MgCuPCl [Pmm2], +1.5% uniaxial strain along [100]
functional: DFT (PBE)
a: 3.549 Å
cell length b: 4.268 Å
cell parameter along the c axis: 6.090 Å
D_calc: 2.777 g/cm³
mean NN distance: 2.329 Å
shortest P–neighbor distance in the first coordination shell: 2.211 Å

Li2TaNbO6 [R3, #146], +3.6% uniaxial strain along [0001], other dimensions held
functional: MACE-MPA-0 (machine-learned potential)
strain energy E_s: 9.423 meV/atom
σ_uniaxial (tensile > 0): 7.645 GPa

ZnSnAs2 (zinc tin arsenide) [P3m1, #156]
functional: PET-OMat-S (machine-learned potential)
remark: without LO-TO splitting
ω_max(Γ): 225 1/cm

inverse spinel magnesium gallate [Imma, #74]
functional: GFN1-xTB (tight binding)
total-energy difference E − E_R3m: -63.70 meV/atom

Cd3Ga2O6 [R3m, #160], +3% uniaxial strain along [11-20], other dimensions held
functional: DFT (PBEsol)
strain energy E_s: 4.529 meV/atom
σ_uniaxial (tensile > 0): 3.844 GPa

WMoS6 [Amm2, #38]
functional: r2SCAN+rVV10
remark: doubtful
electronic density of states near the Fermi level (within about 0.2 eV): 0.332 states/eV per atom

Ga2Al3N2As3 [R3m, #160]
functional: PET-MAD-S 1.6 (machine-learned potential)
lowest Γ-point phonon frequency excluding acoustic modes (imaginary reported as negative): 52.80 1/cm

Li2CdSnS4 [I-42m, #121]
functional: DFT (PBEsol)
formation energy per atom: -0.86 eV per atom

IrRu2Co [P-6m2, #187]
functional: DFT (PBE)
electronic density of states near the Fermi level (within about 0.2 eV): 0.929 states/eV per atom
spin polarization near the Fermi level: 1.70 %
maximum site-projected spin moment: 1.274 μ_B

TiCrO4 [Pmn21, #31], +2.25% shear strain between [010] and [001]
functional: DFT (PBEsol)
mean NN distance: 1.880 Å
shortest O–neighbor distance in the first coordination shell: 1.828 Å
maximum distance from O to its first-shell neighbors: 2.027 Å

NaLaHf2O6 [Amm2, #38]
functional: LAK
calculated min. direct gap: 4.800 eV

Cs6Cr2O7 [P21/c, #14]
functional: PBE+U
average volume per atom: 24.5 Å3/atom

ThGd [Pm-3m]
functional: DFT (r2SCAN)
remark: not the ground state
total magnetic moment per atom: 3.87 μB/atom

Mg2SSe [P-4m2, #115], +2.4% biaxial strain in the (001) plane
functional: DFT (PBE)
a: 4.231 Å
cell parameter along the c axis: 5.631 Å
D_calc: 2.630 g/cm³
mean NN distance: 2.520 Å
shortest Se–neighbor distance in the first coordination shell: 2.587 Å
maximum distance from Se to its first-shell neighbors: 2.587 Å

K3Br2I [I4/mmm, #139]
functional: MACE-MPA-0 (machine-learned potential)
remark: without LO-TO splitting
ω_max(Γ): 120 1/cm

FeWS3Se [P3m1, #156]
functional: rev-vdW-DF2
electronic density of states near the Fermi level (within about 0.2 eV): 0.504 states/eV per atom
spin polarization near the Fermi level: -45.05 %
maximum site-projected spin moment: 1.524 μ_B

Li2MgZrO4 [I-4m2]
functional: optB86b-vdW
average volume per atom: 9.9 Å3/atom

Fe2Mn3 [I4/mmm, #139]
functional: DFT (PBEsol)
remark: not the ground state
calculated electronic band gap: 0.00 eV

CaBe2As2 [P-3m1, #164], -1% uniaxial strain along [0001]
functional: GLLB-SC
calculated min. direct gap: 2.497 eV

MnFe2Ni3 [Pmmm, #47]
functional: MEAM (force field)
average volume per atom: 11.6 Å3/atom

Ni4AuCuSn2 [R-3m], +4.5% biaxial strain in the (0001) plane, other dimensions held
functional: DFT (r2SCAN)
electronic density of states near the Fermi level (within about 0.2 eV): 0.547 states/eV per atom

Zn2As2O7 [C2/m], +2.4% biaxial strain in the (010) plane
functional: DFT (PBE)
effective mass of electrons: 0.26 m0

PtSe2 (platinum diselenide), freestanding sheet
functional: MACE-MPA-0 (machine-learned potential)
remark: without LO-TO splitting
ω_max(Γ): 208 1/cm

InTe [Fm-3m], at 6 GPa
functional: DFT (PBE)
a: 6.055 Å
D_calc: 7.255 g/cm³
mean NN distance: 3.027 Å
shortest Te–neighbor distance in the first coordination shell: 3.027 Å
maximum distance from Te to its first-shell neighbors: 3.027 Å
(V − V_0)/V_0: -10.68 %
measured: InTe (Fm-3m) at ambient pressure: a = 6.154 Å; InTe (tetragonal, I4/mcm) at ambient pressure: density 6.29 g/cm³

CdGeNBi [P3m1, #156]
functional: PET-OMat-S (machine-learned potential)
formation energy per atom: 0.35 eV per atom

Cd2ZnSe3 [P3m1, #156]
functional: DFT (PBEsol)
formation energy per atom: -0.57 eV per atom

SnSi2O6 [C2, #5]
functional: RPBE
calculated min. direct gap: 3.835 eV

TaNb2C3 [C2/m, #12], C2/m order
functional: DFT (PBE)
calculated electronic band gap: 0.00 eV

Bi2RuAlO6 [C2/m, #12]
functional: WC
remark: doubtful
maximum site-projected spin moment: 0.431 μ_B

anti-CdCl2-type cesium oxide, at 4 GPa
functional: DFT (PBEsol)
calculated electronic band gap: 1.95 eV
measured: Cs2O (R-3m) at ambient pressure: band gap 2.0 eV (approximate)

PdTe2 (palladium ditelluride) [Pa-3, #205], at 2 GPa
functional: DFT (PBEsol)
lowest Γ-point phonon frequency excluding acoustic modes (imaginary reported as negative): 53.33 1/cm

Ge3C [C2/m, #12]
functional: DFT (PBE)
average volume per atom: 17.4 Å3/atom